At the r²SCAN+rVV10 level, Ag2HgGeTeSe3 (P1) shows a shear modulus of 13 GPa and a Young's modulus of 35 GPa.

At the derived from AMSET without the carriers' screening of phonons (r²SCAN's bands fitted to HSE06's, with spin-orbit coupling), and from the phonons' Boltzmann equation (r²SCAN) level, AgZn₂InS₄ (I4̄) (temperature: 300) shows a peak figure of merit with electrons at 600 K for the lattice scaled from 300 K of 0.133.

At the hybrid DFT (HSE06) level, Sr(N₃)₂ (Fddd) shows a computed band gap of 5.00 eV.

At the r²SCAN with the coupling to phonons level, Cu₈In (I4/mmm) shows a Sommerfeld coefficient γ in r2SCAN, with any correction for spin-orbit coupling of 7.21 mJ/(mol K²).

At the DFT (r2SCAN) level, the (11-20) surface of CaZn4O5 (P3m1) shows a surface energy of 0.68 J/m2.

At the DFT (r2SCAN) level, TbCoSi3 (I4mm) shows a phonon-limited resistivity at 300 K along the best direction in r2SCAN of 20.08 μΩ cm.

According to r²SCAN+rVV10, Sr3SbBO3 (P63/mmc) has a lattice thermal conductivity in its best direction at 300 K by the Boltzmann equation in r2SCAN of 3.34 W/(m K).

When Li3CuO3 (P42/mnm) is measured, the density is 3.17 g/cm³ (Li3AuO3 type, powder). According to r²SCAN+U, Li₃CuO₃ (P4₂/mnm) has a density of 3.29 g/cm³ and an energy above competing phases of -32 meV/atom.

According to DFT (r2SCAN), CuMn₂O₆ (P3̄1m) has a bulk modulus of 185 GPa.

As measured, La2O2(SO4) (C2/c) has a density of 5.58 g/cm³ (X-ray density). According to DFT (r2SCAN), La2O2(SO4) (C2/c) has a density of 5.44 g/cm³, an energy above competing phases of -121 meV/atom and a cohesive energy of 6.05 eV/atom.

According to r²SCAN+rVV10, GeSb₃Te₆ (101̄4) (R3) has a surface energy of 0.27 J/m2.

At the r²SCAN+U level, quadruple perovskite NdCu₃Fe₄O₁₂ shows a bulk modulus of 208 GPa.

According to DFT (r2SCAN), Sc₂AsSe (I4₁/amd) has a volume of 20.4 Å³/atom.

At the DFT (r2SCAN) level, V3H4 (Fd-3m) shows a largest atomic moment of 1.20 μB, a magnetisation of 0.30 T, a size of the spin polarisation at Fermi level of 20 % and a lead of parallel spins over the best other order of 39 meV per magnetic atom.

According to the Boltzmann equation for a metal (r²SCAN, scaled by Ziman's formula, with PBEsol's spin-orbit correction), Ti7TaN8 (Fm-3m) has a phonon-limited resistivity at 77 K by Ziman's formula in r2SCAN, with any correction for spin-orbit coupling of 2.10 μΩ cm.

At the DFT (r2SCAN) level, ScTiO (Imma) shows a bulk modulus of 141 GPa.

At the DFT (r2SCAN) level, A15 Mo₃Ge shows a width of the hyperbolic range of photon energy of 0.00 eV, a chroma C* of 2, a lightness L* of 81.2, a redness a* of -1, a yellowness b* of -2 and a least plasma energy over polarisations of 5.81 eV.

According to hybrid DFT (HSE06), Cd₄ZnSe₅ (R3m) has a computed band gap of 1.57 eV.

According to DFT (r2SCAN), La3CdO (Pm-3m) has a bulk modulus of 65 GPa.

According to rev-vdW-DF2, Ca₂Tl₂N (P3̄m1) has an energy of formation of -0.67 eV/atom.

According to strained cells' stresses (r²SCAN+rVV10), AlSiCN (Pmn2₁) (temperature: 900, bands: hse06, carriers: holes, doping: 19) has a longitudinal modulus, as AMSET was given it of 433 GPa.

According to isotropic Eliashberg theory in r²SCAN, Sc₃AgS (Pnma) has a superconducting temperature by isotropic Eliashberg theory of 0.0 K.

According to DFT (r2SCAN), La₂CuInSe₅ (Pnma) has an electronic permittivity by r2SCAN of 9.96.

According to DFT (r2SCAN), InB₃O₆ (Ibam) has an energy of formation of -2.32 eV/atom.

Experimentally, BaLaCuTe3 (Pnma) has a volume of 32.60 Å³/atom (diffraction). At the DFT (r2SCAN) level, BaLaCuTe₃ (Pnma) shows a volume of 34.0 Å³/atom.

At the r²SCAN+rVV10 level, the (114) surface of Fe5Al6 (Immm) shows a surface energy of 2.12 J/m2.

According to linear response in r²SCAN, TiGaGe (Cmcm) has an electron-phonon coupling λ of 0.41.

According to DFT (r2SCAN), BiSc(PO4)2 (I-4m2) has a lattice thermal conductivity in its best direction at 300 K by the Boltzmann equation in r2SCAN of 4.41 W/(m K).

According to DFT (r2SCAN), AgCu₂NbSe₄ (001) (P4̄2m) has a surface energy of 0.38 J/m2.

According to phonons at Γ and the response to a field (r²SCAN+rVV10), ZnBe₂Te₃ (Imm2) (temperature: 600, bands: hse06, carriers: holes, doping: 19) has a static permittivity, as AMSET was given it of 9.0 and a polar phonon's effective energy of 36 meV.

According to r²SCAN, from the optical spectrum, PtGe₂ (Pnnm) (wavelength: 633, thickness: 10) has a plasma energy of the free electrons of 4.27 eV.

According to AMSET (on r²SCAN's bands), PbIn₂S₄ (Pnma) has a mobility of electrons in the photodiode of 11.1 cm²/(V s) and a mobility of holes in the photodiode of 4.6 cm²/(V s).